Simulation summary

Q: What does r²SCAN+rVV10 give for BiPtEu [F4̄3m, no. 216]?
A: The maximum on-site magnetic moment is 6.61 μB, the saturation magnetisation μ_0M_s is 0.00 T, the spin polarization ratio at the Fermi energy (absolute value) is 0.0 % and the energy change from FM to the most stable non-FM ordering is -20 meV per magnetic atom.

Q: What does r²SCAN+U give for TiICl₂ [P1, no. 1]?
A: The maximum on-site magnetic moment is 0.86 μB, the saturation magnetisation μ_0M_s is 0.09 T and the energy change from FM to the most stable non-FM ordering is 1 meV per magnetic atom.

Q: What does r²SCAN+U give for Ni₄Li₃O₈ [C2/m, no. 12] (remark: the magnetic order is undecided)?
A: The maximum on-site magnetic moment is 0.98 μB and the energy change from FM to the most stable non-FM ordering is -6 meV per magnetic atom.

Q: What does r2SCAN give for Co₂PO₄ [I4̄2d, no. 122]?
A: The maximum on-site magnetic moment is 2.22 μB and the saturation magnetisation μ_0M_s is 0.75 T.

Task: estimate the PBE result for CrMo₂P [I4̄2m, no. 121].
Answer: maximum on-site magnetic moment 0.81 μB, saturation magnetisation μ_0M_s 0.00 T, spin polarization ratio at the Fermi energy (absolute value) 0.0 % and energy change from FM to the most stable non-FM ordering -4 meV per magnetic atom

Task: estimate the r²SCAN+U result for Mn₂O₃ [C2/c, no. 15].
Answer: maximum on-site magnetic moment 3.43 μB, saturation magnetisation μ_0M_s 1.76 T and energy change from FM to the most stable non-FM ordering 9 meV per magnetic atom
Experimentally, Mn2O3 (Pbca) has an ordered moment of 3.3 μB (for Mn, 2 K, neutron powder diffraction).

Q: What does r²SCAN+U give for TbIG (Fe₅Tb₃O₁₂) (remark: 4f moments left out; the magnetic order is undecided)?
A: The maximum on-site magnetic moment is 3.98 μB, the saturation magnetisation μ_0M_s is 0.24 T and the energy change from FM to the most stable non-FM ordering is -191 meV per magnetic atom.
Experimentally, it has a saturation magnetisation of 0.019 T (garnet, 300 K).

Task: estimate the r²SCAN+rVV10 result for PaI₃ [P6₃/mmc, no. 194].
Answer: maximum on-site magnetic moment 1.61 μB, saturation magnetisation μ_0M_s 0.00 T and energy change from FM to the most stable non-FM ordering -4 meV per magnetic atom

Task: estimate the r2SCAN result for Fe₈Nb₄Y [P6/mmm, no. 191].
Answer: maximum on-site magnetic moment 2.77 μB, saturation magnetisation μ_0M_s 0.00 T, spin polarization ratio at the Fermi energy (absolute value) 0.0 % and energy change from FM to the most stable non-FM ordering -7 meV per magnetic atom

Q: What does r2SCAN give for Li3V2O5 [C2/m]?
A: The maximum on-site magnetic moment is 1.30 μB, the saturation magnetisation μ_0M_s is 0.00 T and the energy change from FM to the most stable non-FM ordering is -28 meV per magnetic atom.

Q: What does r2SCAN give for V₂NbSi [Ama2, no. 40]?
A: The maximum on-site magnetic moment is 0.37 μB, the saturation magnetisation μ_0M_s is 0.19 T, the spin polarization ratio at the Fermi energy (absolute value) is 44 % and the energy change from FM to the most stable non-FM ordering is 4 meV per magnetic atom.

Task: estimate the r²SCAN+U result for Co₂BaKO₅ [Cm, no. 8].
Answer: maximum on-site magnetic moment 2.85 μB, saturation magnetisation μ_0M_s 0.00 T and energy change from FM to the most stable non-FM ordering -286 meV per magnetic atom

Q: What does r2SCAN give for MnAgO₂ [C2/m, no. 12]?
A: The maximum on-site magnetic moment is 3.24 μB, the saturation magnetisation μ_0M_s is 0.00 T and the energy change from FM to the most stable non-FM ordering is -53.8 meV per magnetic atom.

Q: What does r²SCAN+rVV10 give for WNaCs₂Cl₆ [Fm3̄m, no. 225]?
A: The maximum on-site magnetic moment is 1.79 μB, the saturation magnetisation μ_0M_s is 0.00 T and the energy change from FM to the most stable non-FM ordering is -7 meV per magnetic atom.

Q: What does PBE give for CrLaSb₂ [P4/nmm, no. 129]?
A: The maximum on-site magnetic moment is 3.38 μB, the saturation magnetisation μ_0M_s is 0.00 T, the spin polarization ratio at the Fermi energy (absolute value) is 0.0 % and the energy change from FM to the most stable non-FM ordering is -368 meV per magnetic atom.

Q: What does r2SCAN give for MoCr₄LiS₈ [P2/m, no. 10]?
A: The maximum on-site magnetic moment is 2.64 μB, the saturation magnetisation μ_0M_s is 0.00 T and the energy change from FM to the most stable non-FM ordering is -45 meV per magnetic atom.

Q: What does r²SCAN+U give for SnCoBr₅F [P2₁, no. 4] (remark: the magnetic order is undecided)?
A: The maximum on-site magnetic moment is 2.56 μB, the saturation magnetisation μ_0M_s is 0.00 T and the energy change from FM to the most stable non-FM ordering is 0.0 meV per magnetic atom.

Q: What does r2SCAN give for RhCoFeGe [F4̄3m, no. 216]?
A: The maximum on-site magnetic moment is 3.27 μB, the saturation magnetisation μ_0M_s is 1.29 T, the spin polarization ratio at the Fermi energy (absolute value) is 44 % and the energy change from FM to the most stable non-FM ordering is 45 meV per magnetic atom.

Task: estimate the r2SCAN result for Ni₂Sc₃Si [Fd3̄m, no. 227].
Answer: maximum on-site magnetic moment 0.07 μB, saturation magnetisation μ_0M_s 0.06 T, spin polarization ratio at the Fermi energy (absolute value) 6 % and energy change from FM to the most stable non-FM ordering 8 meV per magnetic atom

Task: estimate the r²SCAN+U result for Mn₂KO₄ [P1̄, no. 2].
Answer: maximum on-site magnetic moment 3.30 μB, saturation magnetisation μ_0M_s 0.00 T and energy change from FM to the most stable non-FM ordering -22 meV per magnetic atom

Task: estimate the r²SCAN+rVV10 result for CrRbI₃ [Pnma, no. 62] (remark: the magnetic order is undecided).
Answer: maximum on-site magnetic moment 3.73 μB, saturation magnetisation μ_0M_s 0.26 T and energy change from FM to the most stable non-FM ordering 1 meV per magnetic atom

Q: What does r2SCAN give for Ca4CoO5 [R-3m]?
A: The maximum on-site magnetic moment is 2.56 μB, the saturation magnetisation μ_0M_s is 0.00 T and the energy change from FM to the most stable non-FM ordering is -69 meV per magnetic atom.

Task: estimate the HSE06 result for WICl₂ [Amm2, no. 38].
Answer: maximum on-site magnetic moment 1.40 μB, saturation magnetisation μ_0M_s 0.00 T and energy change from FM to the most stable non-FM ordering -94 meV per magnetic atom

Q: What does r2SCAN give for Mn₅LiN₄ [P4̄2m, no. 111]?
A: The maximum on-site magnetic moment is 3.79 μB, the saturation magnetisation μ_0M_s is 0.40 T and the spin polarization ratio at the Fermi energy (absolute value) is 61 %.